First-principles data

Q: What does HSE06@PBE give for Tl$_{3}$AsSe$_{2}$S (space group Cm, monoclinic) ((001) biaxial strain, ε = +1.5%)?
A: The computed minimum direct band gap is 0.752 eV.

Q: What does GGA-PBE give for Mg2ScGa3O8 (space group Cm)?
A: The electron effective mass is 0.30 mₑ.

Task: estimate the GGA-PBEsol result for ZrGeSi$_{2}$O$_{8}$ (space group C2, monoclinic) (C2-type order, 50% pairs of dissimilar atoms).
Answer: mass density 2.818 g cm⁻³, average nearest-neighbor distance 1.681 Å, a-axis length 16.61 Å, cell length b 7.408 Å, c lattice constant 7.433 Å and β (conventional cell) 116.2 deg

Q: What does PET-OMat-S (machine-learned potential) give for HfZr$_{3}$O$_{8}$ (space group Pmm2, orthorhombic) (+3% equibiaxial strain in (010), other strain components zero)?
A: The energy difference ΔE with respect to the unstrained lattice is 20.66 meV/atom and the average in-plane stress (tensile positive) is 8.470 GPa.

Task: estimate the MACE-MPA-0 (machine-learned potential) result for Na$_{2}$MgSi$_{2}$O$_{6}$ (space group R$\bar{3}$, rhombohedral).
Answer: atomic volume 12.5 Å^3/atom

Task: estimate the GGA-PBEsol result for Zn$_{5}$S$_{2}$Se$_{2}$Te (space group I$\bar{4}$m2, tetragonal).
Answer: computed minimum direct band gap 1.092 eV

Task: estimate the r2SCAN+D3(BJ) result for SrHgPBr (space group Pmm2, orthorhombic) (under uniaxial strain of -2% in the [010] direction).
Answer: computed E$_{g}$ 0.61 eV

As measured, unstrained ZnO (hexagonal, P63mc) has a band gap of 3.35 eV.
Q: What does r2SCAN+D3(BJ)-ATM give for rock-salt ZnO (space group Fm$\bar{3}$m, cubic) ((001) biaxial strain, ε = +0.5%)?
A: The computed minimum direct band gap is 3.014 eV.

Q: What does LDA give for OsFe$_{3}$B$_{8}$ (space group Amm2, orthorhombic)?
A: The formation enthalpy is -0.33 eV per atom.

Task: estimate the SevenNet-l3i5 (machine-learned potential) result for TiPdSi$_{2}$ (space group Pmc2$_{1}$, orthorhombic) (under uniaxial strain of -2.4% in the [001] direction) (remark: doubtful: it relaxed to a cell whose proportions differ from the given one's by over 8%).
Answer: energy difference ΔE with respect to the unstrained lattice 1.872 meV/atom and σ$_{uniaxial}$ (tensile > 0) -1.602 GPa

Experimentally, SnSe2 (P-3m1) has a volume of 25.74 Å³/atom (diffraction).
Q: What does r2SCAN+rVV10 give for 1T-SnSe$_{2}$?
A: The atomic volume is 26.4 Å^3/atom.

Q: What does r²SCAN give for W$_{2}$TiMoSe$_{8}$ (space group Pmm2, orthorhombic) (1.5 GPa)?
A: The density of states N(E) averaged over approximately E$_{F}$ ± 0.4 eV is 0.247 states/eV per atom.